DFT results

AlHfNbO6 (space group P42nm, #102), gap: HSE06, wavelength: 193, period: 100, width: 30, height: 150; r2SCAN with the gap of HSE06, with independent particles; index of refraction of the film at 193 nm: 1.87; k_film(193 nm): 1.30
CaCrP2O7 (space group Cc, #9); r2SCAN+U; V/N: 12.3 Å3/atom [measured: CaCrP2O7 (P-1): volume 11.85 Å³/atom (diffraction)]
Cs2WO2Cl4 (space group Imm2, #44); DFT (r2SCAN); ΔE_f: -2.00 eV atom⁻¹
Be2SiCN4 (space group I-42m, #121); DFT (r2SCAN); ρ_calc: 3.32 g/cm^3; E_hull (compound itself excluded from the hull): 182 meV/atom; cohesive energy (E_coh): 5.69 eV atom⁻¹